Calculated properties

When AgP2 [P21/c] (-1% biaxial strain in the (001) plane) is calculated with HSE06@PBE (remark: doubtful: the k-points may have missed a band edge, or a crossing of bands), the calculated band gap is 1.4 eV.
When monoclinic CaMgCd2Cl8 [P2/m, no. 10] is calculated with optB88-vdW (remark: doubtful), the hole mass (harmonic mean over directions) is 1.364 m_e.
We ran HSE06@PBE on trigonal YInGa2O6 [P-3m1, no. 164] (biaxially strained by -3% in the (0001) plane) and found that its calculated band gap is 3.7 eV.
When rhombohedral BaTiO3 is calculated with GW (G₀W₀@LDA), the calculated band gap is 3.7 eV. In the lab, BaTiO3 (phase not stated) shows a band gap of 3.41 eV (polycrystal, thermal gap extrapolated to 0 K from high-temperature redox enthalpies, high-temperature equilibrium conductivity).
We ran DFT-LDA on hexagonal GaBNAs [P-6m2, no. 187] (under uniaxial strain of +1% in the [11-20] direction) and found that its energy relative to the unstrained cell is 1.666 meV/atom and its uniaxial stress, positive in tension is 3.439 GPa.
We ran MACE-MPA-0 (machine-learned potential) on Ta3NiSi4 [Pm] and found that its energy of formation is -0.4 eV/atom.
When monoclinic AlTaN2O [C2/m, no. 12] (biaxially strained by +2.4% in the (001) plane) is calculated with DFT (PBEsol), the lattice constant a is 7.781 Å, the lattice constant b is 8.081 Å, the lattice constant c is 5.060 Å, the density is 6.854 g/cm³, the mean distance to the nearest neighbour is 1.936 Å and the shortest distance from O to its first shell of neighbours is 1.997 Å.
When In2AlB3N6 [P3m1] is calculated with r2SCAN+D3(BJ), the density of states within about 0.4 eV of the Fermi level is 0.335 states/eV per atom.
We ran PBE+U on monoclinic KMnMo2O8 [C2/m, no. 12] and found that its net moment is 0.0 μB/atom.
When orthorhombic HfZrO4 [Cmmm, no. 65] (biaxially strained by +1.5% in the (001) plane) is calculated with PBE0@PBE, the calculated smallest direct gap is 6.279 eV.
We ran DFT (PBE) on willemite-II Si3N4 [I-43d] (+1% biaxial strain in the (111) plane, other dimensions held) (remark: doubtful) and found that its hole mass (harmonic mean over directions) is 1.329 m_e and its energy relative to the unstrained cell is 3.695 meV/atom.
We ran r2SCAN meta-GGA on hexagonal Hf3Ge3N8 [P-6, no. 174] and found that its mean electron mass is 0.33 m_e.
When cubic CaTiO3 [Pm-3m, no. 221] (cell parameters taken from SrTiO3) is calculated with HSE06 hybrid DFT, the calculated band gap is 3.2 eV. When unstrained CaTiO3 (Pnma) is measured, the band gap is 3.5 eV (powder).
When orthorhombic AlB7N8 [Amm2, no. 38] is calculated with PBE0@PBE, the calculated band gap is 4.5 eV.
We ran DFT (PBEsol) on tetragonal MnFe [P4/mmm, no. 123] (remark: doubtful: the run may have ended in a false, metastable or unconverged electronic or spin state) and found that its volume is 10 Å³/atom.
When tetragonal Ba3SnTi2O9 [P4/mmm, no. 123] is calculated with DFT (PBE), the volume is 14 Å³/atom.
When LaScAl2O6 [I-42m] is calculated with DFT (PBE), the calculated band gap is 3.1 eV.
When SiO2 [C2221] (+2% biaxial strain in the (001) plane) is calculated with DFT (PBE), the calculated band gap is 5.5 eV. In experiments on unstrained SiO2 (amorphous, fused silica), the band gap is 9.0 eV (298 K).
When monoclinic Co2Ni2GeSi3 [Pm, no. 6] (biaxially strained by +0.8% in the (001) plane) is calculated with PET-OMat-S (machine-learned potential), the energy relative to the unstrained cell is 1.257 meV/atom and the mean in-plane stress, positive in tension is 2.074 GPa.
When Mg3Zn2O5 [C2/m] (-0.8% biaxial strain in the (001) plane) is calculated with PBE+D4, the volume is 10 Å³/atom.
When Zr3Fe4Sb2 [P-62m] (+1.5% uniaxial strain along [11-20]) is calculated with DFT (PBEsol), the volume is 16 Å³/atom.
We ran DFT-LDA on rhombohedral InGaSSe [R3m, no. 160] and found that its volume is 24 Å³/atom.
When rhombohedral ThCo3 [R-3m, no. 166] is calculated with optB88-vdW, the density of states within about 0.4 eV of the Fermi level is 1.454 states/eV per atom, the spin polarisation near the Fermi level is -8.35 % and the largest spin moment on one atom is 0.359 μB.
When trigonal WMoS4 [P-3m1, no. 164] (under biaxial strain of -3% in the (0001) plane, other dimensions fixed) is calculated with PBE+D3(BJ), the mean distance to the nearest neighbour is 2.384 Å, the shortest distance from S to its first shell of neighbours is 2.379 Å and the longest distance from S to its first shell of neighbours is 2.388 Å.
We ran r2SCAN meta-GGA on In2AlAs3 [P3m1] and found that its elastic Debye temperature is 285.7 K.
We ran rigid-ion Morse (force field) on trigonal GeSi3O8 [P3, no. 143] (under uniaxial strain of +1.6% in the [0001] direction) and found that its volume is 18 Å³/atom.
We ran DFT (PBEsol) on rhombohedral W2MoN3 [R3, no. 146] and found that its calculated band gap is 0.0 eV.
We ran DFT (PBE) on tetragonal MgAl2HfO6 [P4/mmm, no. 123] and found that its mean electron mass is 0.35 m_e.
We ran r2SCAN meta-GGA on trigonal WVN2 [P3m1, no. 156] and found that its density of states within about 0.2 eV of the Fermi level is 0.624 states/eV per atom.
When infinite-layer CaCuO2 is calculated with SevenNet-0 (machine-learned potential), the elastic constant C44 is 30.99 GPa, the Poisson's ratio (Hill average) is 0.282, the longitudinal speed of sound in a polycrystal is 6.388 km/s, the transverse speed of sound in a polycrystal is 3.519 km/s and the elastic Debye temperature is 509.9 K.
When tetragonal SmAsO4 [I41/a, no. 88] (under uniaxial strain of -3.6% in the [100] direction) is calculated with DFT (PBEsol), the net moment is 0.8 μB/atom.
When hexagonal CrP [P-6m2, no. 187] is calculated with MACE-MPA-0 (machine-learned potential), the volume is 12 Å³/atom. Experimentally, CrP (Pnma) has a volume of 12.47 Å³/atom (diffraction).